Computed values

Crystal	Symmetry	Case	Theory	Remark	Result	experimental value
Cd₂SSe₂Zn	Imm2, #44	-	DFT-PBE	-	volumetric mass density 5.057 g cm⁻³; mean nearest-neighbour (NN) spacing 2.493 Å; a-axis lattice constant 4.170 Å; cell length b 12.68 Å; lattice parameter c 5.967 Å; mean distance between the zinc site and the 4 closest atoms 2.453 Å	-
BaHgO₂	R3̄m, #166	uniaxial strain ε = +0.8% along [11̄00]	DFT (LDA)	doubtful	directionally averaged hole effective mass (harmonic mean) 1.157 m₀	-
O₄ScTa	P4̄m2, #115	at 3 GPa	DFT-PBEsol	-	a-axis lattice constant 3.471 Å; lattice parameter c 5.096 Å; volumetric mass density 7.841 g cm⁻³; mean nearest-neighbour (NN) spacing 2.012 Å; shortest bond length from Ta to its first coordination sphere 1.978 Å; largest Ta–ligand distance in the first coordination shell 1.978 Å	-
AuCuSn8	C222	-	PBE+D3(BJ)	-	mean atomic volume 25 Å^3/atom	-
B2 LiMg	Pm3̄m, #221	-	DFT-r2SCAN	-	N(E) within ~0.2 eV of E_F 0.384 states/eV per atom; avg. Fermi velocity v_F 9.622 10⁵ m/s	-
Se₂Ta	-	ultrathin sheet	DFT (LDA)	-	N(E) within ~0.2 eV of E_F 0.616 states/eV per atom	-
Ba2SnS4	Ama2	-	DFT-PBE	-	mean atomic volume 31 Å^3/atom	Ba2SnS4 (Pna21): volume = 29.54 Å³/atom (diffraction)
HfSeTe	P2/m	+2.4% uniaxial strain along [100]	MACE-MPA-0+D3(BJ) (machine-learned potential)	-	mean atomic volume 28 Å^3/atom	-